First-principles data

Task: estimate the HSE06 result for CuLi4PBrCl (Imm2).
Answer: computed band gap 2.05 eV

Q: What does PBEsol give for GeSiC (P-3m1)?
A: The density of states within about 0.2 eV of the Fermi level is 0.138 states/eV per atom.

Task: estimate the PBEsol result for CuMgCsSe2 (Cmme).
Answer: lowest optical phonon at the zone centre (negative if imaginary) -51.53 cm⁻¹, mean electronic relative permittivity 5.119 and long-wavelength refractive index (mean over directions) 2.263

Q: What does r2SCAN give for YMoN3 (Ama2) (remark: without LO-TO splitting)?
A: The highest zone-center phonon frequency is 930 cm⁻¹.

Task: estimate the PBEsol result for Ti2MgO5 (Cmcm).
Answer: static dielectric constant 10.5
In experiments on it, the static permittivity is 17.4 (powder, microwave dielectric measurement).

Q: What does LDA give for AcLi2BSe2S2 (Fmm2)?
A: The computed band gap is 1.55 eV.

Q: What does PBEsol give for ScCsSeTe (R3m)?
A: The elastic constant C13 is 21.20 GPa, the elastic constant C33 is 80.12 GPa, the elastic constant C44 is 19.94 GPa, the Poisson's ratio (Hill average) is 0.264, the longitudinal speed of sound in a polycrystal is 3.530 km/s and the transverse speed of sound in a polycrystal is 2.000 km/s.

Task: estimate the LDA result for AlB3Sb4 (R3m).
Answer: density of states within about 0.2 eV of the Fermi level 0.147 states/eV per atom

Task: estimate the HISS result for CuRuY (Imma) (remark: without LO-TO splitting).
Answer: highest zone-center phonon frequency 253 cm⁻¹

Q: What does MACE-MPA-0 (machine-learned potential) give for Ac2CdO4 (I4/mmm)?
A: The formation energy is -2.61 eV per atom.

Task: estimate the r2SCAN result for InVTiC (P-3m1).
Answer: resistivity from phonons at 300 K (in the basal plane) 37.14 μΩ cm, resistivity from phonons at 300 K (along c) 110.0 μΩ cm, electron-phonon coupling constant λ 0.685 and electrons' mean free path at 300 K 7.526 nm

Q: What does PBEsol give for AuCl (I41/amd) (+1.5% biaxial strain in the (001) plane)?
A: The lowest optical phonon at the zone centre (negative if imaginary) is 30.38 cm⁻¹.

Q: What does HSE06+BSE give for GaAlN2 (I-42d)?
A: The refractive index at 589 nm with excitons is 2.329.

Q: What does MVS give for GaGeO3 (P-31m)?
A: The mean electron effective mass is 0.32 electron masses.

Q: What does PBEsol+U give for ZnMg5S2Te4 (Cm) (remark: doubtful: it includes the strain energy of another functional's geometry)?
A: The energy of mixing from Zn3STe2 and Mg3STe2 in the Imm2 structure is 19.47 meV/atom.

Q: What does PBEsol give for Be4CdS5 (I-4m2)?
A: The long-wavelength refractive index (mean over directions) is 2.383 and the birefringence (extraordinary less ordinary index) is 0.057.

Q: What does HSE06 give for VCsI3 (P63/mmc) (remark: not the ground state)?
A: The formation energy is -1.47 eV per atom.

Task: estimate the MACE-MPA-0 (machine-learned potential) result for Au3AgNi2 (P4/mmm).
Answer: volume 15.6 Å³ per atom

Q: What does mBEEF give for scheelite-type LuVO4 (I41/a)?
A: The computed band gap is 2.88 eV.
In the lab, LuVO4 (I41/amd) shows an optical gap of 3.76 eV (at an unstated temperature, by optical absorption, on a single crystal).

Task: estimate the r2SCAN+D3(BJ) result for AlGa2InAs4 (Pmm2) (+0.8% biaxial strain in the (001) plane).
Answer: energy relative to the unstrained cell 1.029 meV/atom and mean in-plane stress, positive in tension 0.860 GPa

Task: estimate the r2SCAN result for GaAu2Hf (P4/mmm).
Answer: formation energy -0.32 eV per atom

Task: estimate the LDA result for MgTi2B6 (P6/mmm).
Answer: volume 8.4 Å³ per atom

Q: What does HSE06 give for NbTaAl2O8 (Imm2)?
A: The highest zone-centre vibration of the computed cell is 890.4 cm⁻¹ and the energy of mixing from AlNbO4 and AlTaO4 in the I41md structure is 0.048 meV/atom.

Task: estimate the r2SCAN result for zinc-blende BP (F-43m).
Answer: mean lattice thermal conductivity at 300 K 467.8 W/(m K) and mean lattice thermal conductivity at 300 K with a single isotope of each element 519.4 W/(m K)
As measured, it has a thermal conductivity of 4.6 W/(cm K) (zincblende).

Q: What does r2SCAN give for Mg2Sr2BaO5 (C2/m)?
A: The density is 4.925 g/cm³, the mean distance to the nearest neighbour is 2.304 Å, the lattice constant a is 11.81 Å, the lattice constant b is 3.367 Å, the lattice constant c is 8.472 Å and the β of the conventional cell is 118.0 °.

Task: estimate the r2SCAN result for AlGaMgSeS2Te (P1).
Answer: lattice constant a 5.674 Å, lattice constant b 5.930 Å, lattice constant c 6.580 Å, density 3.633 g/cm³ and mean distance to the nearest neighbour 2.369 Å

Q: What does PBEsol give for TiCs2F4Cl2 (C2/m) (+0.8% biaxial strain in the (001) plane)?
A: The static dielectric constant is 6.2.

Task: estimate the rVV10 result for Ta6TeS3 (Amm2).
Answer: formation energy -0.54 eV per atom

Task: estimate the PBEsol result for Sr3S2Te (P-3m1).
Answer: static dielectric constant 12.1

Q: What does HSE06 give for In2CdSiO6 (R3) (+0.75% biaxial strain in the (0001) plane)?
A: The computed band gap is 2.94 eV.

Q: What does HISS+SOC give for Mg3SrO4 (Pm-3m)?
A: The computed band gap is 4.84 eV.

Q: What does HSE06 give for SrP2O6 (P-31m)?
A: The mean electron effective mass is 0.53 electron masses.